r²SCAN gives Sr2TiReO6 (I4/m) a bulk modulus K of 186 GPa.

r²SCAN predicts that Co6Pd3Se8 (R-3m) has a formation energy of -0.23 eV atom⁻¹.

r²SCAN gives MoMn2 (P63/mmc) a formation energy of 0.10 eV atom⁻¹.

r²SCAN gives La2CoGa6 (Fm-3m) a bulk modulus K of 77 GPa.

r²SCAN gives Si3BN5 (P-6) a formation energy of -1.21 eV atom⁻¹.

r²SCAN predicts that NbGa3B2 (C2) has a theoretical energy gap of 0.00 eV.

r²SCAN predicts that AgAsO3 (R-3) has a formation energy of -0.99 eV atom⁻¹.

r2SCAN+D4 predicts that 1T-vanadium(IV) sulfide has a theoretical energy gap of 0.00 eV.

r2SCAN+rVV10 predicts that Mo5O14Cl2 (Cm) has a decomposition energy ΔE_d (compound minus competing phases) of 28 meV atom⁻¹.

r²SCAN predicts that tetragonal diarsenic pentoxide has a formation energy of -1.19 eV atom⁻¹. In experiments on As2O5 (orthorhombic, P212121), the formation enthalpy is -924.9 kJ/mol (298.15 K).

r2SCAN+rVV10 gives GeAs2Se5 (C2) a mass per unit volume of 4.87 g/cm³, a decomposition energy ΔE_d (compound minus competing phases) of 26 meV atom⁻¹ and a cohesive energy E_c of 3.13 eV atom⁻¹.

r2SCAN+rVV10 gives Bi2MnSnS6 (Pnnm) a formation energy of -0.54 eV atom⁻¹.

r²SCAN gives Ba2In2SnN4 (R-3m) a cell volume per atom of 17.6 Å³ per atom.

r²SCAN gives YPdAs (Pnma) a modulus of elasticity in shear of 55 GPa and an elastic modulus (E) of 143 GPa.

r²SCAN gives PdSnF6(10-11) surface (R-3) a surface energy γ of 0.65 J m⁻².

PBEsol+DMFT at 600 K with a fixed double counting, paramagnetic predicts that V2Ni3Si (P6_3/mmc) (double counting: fixed, bands: pbesol, kelvin: 600) has a theoretical paramagnetic-phase band gap from dynamical mean-field theory of 0.0 eV, a DMFT mass renormalization of 1.87, a DMFT electronic specific heat coefficient per formula unit of 51.9 mJ/(mol K²), a maximum persistent local magnetic moment along one axis in the paramagnetic state (DMFT) of 1.03 μB and a maximum instantaneous local moment along a single axis (DMFT) of 2.14 μB.

r²SCAN predicts that CoPd5Si2(110) surface (Pmc2_1) has a surface energy γ of 1.52 J m⁻².

r²SCAN gives rutile germanium oxide a cell volume per atom of 9.3 Å³ per atom. Experiment gives it a volume of 9.23 Å³/atom (diffraction).

r²SCAN predicts that BaLaTaVO6 (P1) has a formation energy of -3.24 eV atom⁻¹.

r2SCAN+U predicts that LaMo2O6 (P21) has a bulk modulus K of 131 GPa.

r2SCAN+U gives KCoO2 (Pna2_1) a magnetic moment of 0.00 Bohr magnetons per atom.

r²SCAN gives Mg2Nb3W5 (P4/nmm) a density of states at the Fermi energy of 0.44 per eV per atom.

r²SCAN gives Be3SiB2(111) surface (Pn-3m) a surface energy γ of 1.36 J m⁻².

r2SCAN+rVV10 gives ilmenite silver bismuthate a magnetic moment of 0.00 Bohr magnetons per atom.